Computed values

Formula, Symmetry, Case, experimental value, Method, Remark, Result
tetragonal Ga5Sn3, P4/mmm, -, -, optB88-vdW, -, volume 23.9 Å³/atom
CrAlF6, Fm-3m, -, -, r²SCAN+rVV10, -, net moment 0.38 μB/atom
hexagonal Ba2PtCuSb2, P-6m2, -, -, OFR2, -, volume 28.7 Å³/atom
trigonal NbSn2SSe5, P3m1, -, -, OFR2, -, density of states within about 0.2 eV of the Fermi level 0.288 states/eV per atom
tetragonal uranium diarsenide (UAs2), P4/nmm, -, -, PBEsol, -, net moment 0.44 μB/atom
cubic trimanganese silicide (Mn3Si), Pm-3n, -, "Mn3Si (DO3, Fm-3m): ordered moment 1.72 μB (for Mn, B site)", r²SCAN+SOC, "doubtful: the run may have ended in a false, metastable or unconverged electronic or spin state", "density of states within about 0.2 eV of the Fermi level 0.760 states/eV per atom; largest spin moment on one atom 1.776 μB; largest orbital moment on one atom, in size 0.016 μB"
orthorhombic Co5Ni3Pt2, Amm2, -, -, optPBE-vdW, -, density of states within about 0.2 eV of the Fermi level 1.034 states/eV per atom; spin polarisation near the Fermi level -70.13 %; largest spin moment on one atom 1.754 μB
FeAl, Pnma, -, FeAl (Pm-3m): volume 12.32 Å³/atom (diffraction), PBEsol, -, volume 12.4 Å³/atom
tetragonal Pd7PbAs2, I4/mmm, -, -, PET-OMat-S (machine-learned potential), -, bulk modulus 127 GPa
orthorhombic Li7Cu, Cmmm, -, -, MS2, -, density of states within about 0.2 eV of the Fermi level 0.368 states/eV per atom
tetragonal AlTi4W5, P4/mmm, -, -, TM, -, density of states within about 0.2 eV of the Fermi level 1.185 states/eV per atom
tetragonal TlCuSe, P4/nmm, -, "a = 4.087, c = 8.195 Å (X-ray diffraction)", r²SCAN+rVV10, -, lattice constant a 4.021 Å; lattice constant c 8.308 Å; density 8.576 g/cm³; mean distance to the nearest neighbour 2.727 Å
Hf2ReRh, P4/mmm, on the lattice of Hf2MnRh, -, r²SCAN-L, -, density of states within about 0.2 eV of the Fermi level 0.295 states/eV per atom; mean Fermi velocity 4.602 10⁵ m/s
HgScAlSe2Te2, C2, -, -, PBE0-1/3, -, calculated smallest direct gap 3.113 eV
tetragonal Ir3Pt, I4/mmm, -, -, PBEsol, -, calculated band gap 0.00 eV
monoclinic RuPd2NiSi4, Pm, uniaxially strained by +0.5% along [010], -, HSE06, -, calculated band gap 0.00 eV
C4H10N2O2, Pnma, +0.8% biaxial strain in the (100) plane, "unstrained C4H10N2O2 (Pnma): volume 10.03 Å³/atom (293 K, diffraction)", r²SCAN+D3(BJ), -, volume 9.4 Å³/atom
monoclinic ZrTiSe4, C2/m, -, -, r2SCAN, -, energy of formation -1.26 eV/atom
monoclinic Zr6AlGa2N3, C2/m, -, -, HSE06, -, density of states within about 0.4 eV of the Fermi level 0.306 states/eV per atom
trigonal InSbSSe2, P3m1, uniaxially strained by +1% along [11-20], -, r²SCAN+D3(BJ), -, "hole mass (harmonic mean over directions) 0.542 m_e; median energy of the optical transitions 3.438 eV; energy relative to the unstrained cell 0.442 meV/atom; uniaxial stress, positive in tension 0.584 GPa"
AgTeS2, Pmn21, -, -, HSE06, -, energy of formation 0.02 eV/atom
tetragonal Hf2ZnAl, P4/mmm, -, -, r²SCAN+SOC, -, volume 18.1 Å³/atom
rhombohedral ScSiTe3, R-3, -, -, r²SCAN+D3(BJ), -, mean electron mass 0.69 m_e
monoclinic FeNi8Au2, C2/m, -, -, PBEsol, -, net moment 0.66 μB/atom
KMg2BO3F2, R32, -, -, PBEsol, -, lowest optical phonon at the zone centre (negative if imaginary) -39.73 cm⁻¹; mean electronic relative permittivity 2.023; long-wavelength refractive index (mean over directions) 1.422; birefringence (extraordinary less ordinary index) -0.079
monoclinic CuNi2Se4, C2/m, -, -, MACE-MPA-0 (machine-learned potential), -, bulk modulus 69 GPa
ZnV2O4, I41/amd, -, -, PBEsol+DMFT, -, largest lasting moment of a d shell in the paramagnet 1.892 μB; largest instantaneous moment of a d shell 2.131 μB
rhombohedral potassium niobate, R3m, -1.5% biaxial strain parallel to (11-20), unstrained KNbO3 (P4mm): volume 12.98 Å³/atom (diffraction), r²SCAN+D3(BJ), -, volume 12.6 Å³/atom
orthorhombic CdHg3MgSe5, C222, -, -, MACE-MPA-0 (machine-learned potential), -, shear modulus (Hill average) 13.46 GPa; Young's modulus (Hill average) 36.20 GPa; highest zone-centre vibration of the computed cell 256.2 cm⁻¹; energy relative to the Imm2 order 2.077 meV/atom; Poisson's ratio (Hill average) 0.345; longitudinal speed of sound in a polycrystal 3.018 km/s
monoclinic CdPb2SnS4, C2/m, -, -, PBEsol, -, mean electron mass 0.23 m_e
tetragonal SrRhHgGa2, P4/mmm, -, -, PBEsol, -, reflectance at 589 nm 48.00 %; refractive index at 589 nm 3.165; refractive index at 193 nm 0.985; extinction coefficient at 193 nm 1.739
rhombohedral MgCdSeTe, R3m, +1% biaxial strain parallel to (10-10), -, PBEsol, -, "energy relative to the unstrained cell 1.038 meV/atom; mean in-plane stress, positive in tension 0.608 GPa"